formula & symmetry & case & theory & remark & result & measured \\
\hline
niobium hemicarbide & Pnma & - & DFT (PBEsol) & - & cell volume per atom 13.8 Å^3/atom & - \\
Tl2Hg3Se4 & C2/c & - & vdW-DF-cx & - & lattice constant a 11.924 Å; length of lattice vector b 7.006 Å; unit-cell parameter c 13.119 Å; ∠(a, c) 116.82 degrees & - \\
cubic aluminum monophosphide & - & - & PBE+D3 & - & formation enthalpy -0.58 eV/atom & formation enthalpy -39.8 kcal/mol (298 K) \\
fluorite-type plumbous fluoride & - & - & LAK & - & TO phonon frequency at Γ 113 cm⁻¹ & zone-centre TO phonon 102 cm⁻¹ (fluorite, 298 K) \\
ilmenite-type magnesium metasilicate & - & - & AM05 & - & cell volume per atom 8.9 Å^3/atom & volume 8.75 Å³/atom (diffraction) \\
In$_{2}$Eu$_{3}$P$_{4}$ & Pnnm & - & r²SCANh & - & cell volume per atom 25.7 Å^3/atom & volume 25.59 Å³/atom (90 K, diffraction) \\
ZnSO4·7H2O & P212121 & - & revPBE & - & C33 19.5 GPa; C44 8.0 GPa; C66 14.0 GPa & - \\
chalcopyrite-type zinc silicon diphosphide & - & r2SCAN-D4 optimized structure & r2SCAN meta-GGA & of the electrons alone, at long wavelengths & optical index n 3.08; refractive index anisotropy (Δn) 0.0153 & refractive index 3.31 (at 600 nm, in the basal plane, 300 K), size of the birefringence 0.007 (at 2066 nm, 300 K) \\
portlandite (calcium dihydroxide) & - & r2SCAN+rVV10 optimized structure & AFQMC & - & crystal cohesive energy 4.46 eV/atom & cohesive energy 2097.9 kJ/mol (298 K, enthalpy of atomisation at 298.15 K) \\
Ru2Ge3 & P-4c2 & - & vdW-DF-cx & - & formation enthalpy -0.36 eV/atom & - \\
Cu2ZnSiS4 & Pmn21 & - & revTPSS & - & cell volume per atom 18.0 Å^3/atom & volume 18.26 Å³/atom (296 K, diffraction) \\
Sn$_{3}$Sc$_{5}$ & P6$_{3}$/mcm & - & B3LYP & - & cell volume per atom 23.9 Å^3/atom & volume 22.85 Å³/atom (diffraction) \\
tellurobismuthite (dibismuth tritelluride) & - & - & B3LYP & it relaxed far from the starting structure; from a calculation that gave no moduli & C11 39.8 GPa; C12 9.3 GPa; C13 0.4 GPa; C33 0.4 GPa; C44 -0.1 GPa; C66 15.2 GPa & C11 68.47 GPa (single crystal, 300 K), C12 21.77 GPa (single crystal, 300 K), C13 27 GPa (280 K, ultrasound), C33 47.7 GPa (280 K, ultrasound), C44 27.38 GPa (single crystal, 300 K), C66 23.35 GPa (single crystal, 300 K, sound velocity) \\
rock salt sodium fluoride & Fm$\bar{3}$m & - & revTPSS & - & C33 92.6 GPa; C44 28.1 GPa; C66 28.1 GPa & C44 28 GPa (villiaumite, single crystal, 298 K) \\
calcium titanosilicate & C2/c & - & DFT (PBE) & - & cell volume per atom 11.8 Å^3/atom & volume 11.43 Å³/atom (diffraction) \\
zinc blende boron monoarsenide & - & based on the r2SCAN crystal structure & r²SCAN0 & - & calculated VBM–CBM gap 2.58 eV & band gap 1.82 eV (cubic (zinc blende), single crystal, 300 K, UV-visible absorption) \\